Simulation summary

Mg5S3Se3Zn (space group R3, No. 146) by TASK -> directionally averaged hole effective mass (harmonic mean) 0.826 m_0
TiTaMnRu (space group Cmm2) by r2SCAN meta-GGA -> cell volume per atom 14 Å³ per atom
Cs2MgPbSe4 (space group I-42m, No. 121), fixed Cs2MgPbTe4 cell by r2SCAN meta-GGA (remark: without LO-TO splitting) -> ω_max(Γ) 231 cm⁻¹
AsSbSc2Se6 (space group Pm, No. 6) by r2SCAN meta-GGA -> calculated E_gap 0.9 eV
vanadium phosphide (VP) (space group I41md, No. 109) by HSE06 hybrid DFT -> cell volume per atom 13 Å³ per atom; vs expt.: VP (P63/mmc): volume 13.62 Å³/atom (diffraction)
KO5PZr (space group C2/c, No. 15) by SevenNet-l3i5 (machine-learned potential) -> E_f -2.7 eV atom⁻¹
SrLaZn2Ga2 (space group P-3m1) by DFT (PBEsol) -> resistivity–mean free path product in the basal plane 19.78 10⁻¹⁶ Ω m², ρλ along the c-axis 23.97 10⁻¹⁶ Ω m², νH 0.226, polycrystalline longitudinal sound velocity 4.002 km s⁻¹, transverse acoustic velocity vT in polycrystalline form 2.381 km s⁻¹, Debye characteristic temperature from elastic data 275.0 K
Au2Cs2KP2Rb (space group Pm, No. 6) by r2SCAN meta-GGA -> E_f -0.6 eV atom⁻¹
ZnZr3 (space group Pmm2) by r2SCAN meta-GGA -> average Fermi velocity 2.259 10⁵ m/s, direction-averaged Drude plasma frequency 3.062 eV, orientation-averaged ρλ product 15.39 10⁻¹⁶ Ω m²
Br2Cl4HfK2 (space group I4/m, No. 87), fixed Rb2HfCl4Br2 cell by r2SCAN+D3(BJ)-ATM (remark: without LO-TO splitting) -> ω_max(Γ) 311 cm⁻¹
BrCl2Cs2Cu2I (space group Amm2, No. 38) by PET-MAD-S 1.6 (machine-learned potential) (remark: without LO-TO splitting) -> ω_max(Γ) 244 cm⁻¹
K2Li2Te4Ti (space group C222, No. 21) by r2SCAN meta-GGA -> cell volume per atom 33 Å³ per atom
Ni3RuSi8 (space group Pm-3m, No. 221), +2.4% (001) biaxial strain by MACE-MPA-0 (machine-learned potential) -> cell volume per atom 14 Å³ per atom
CHfNbSn (space group P-6m2, No. 187) by PET-MAD-S 1.6 (machine-learned potential) -> bulk modulus B0 131 GPa
B2Co2Ta (space group I4/mmm, No. 139), -0.75% (110) biaxial strain by r2SCAN meta-GGA (remark: without LO-TO splitting) -> ω_max(Γ) 691 cm⁻¹
CrMoW2 (space group Fm-3m, No. 225) by LAK -> calculated E_gap 0.0 eV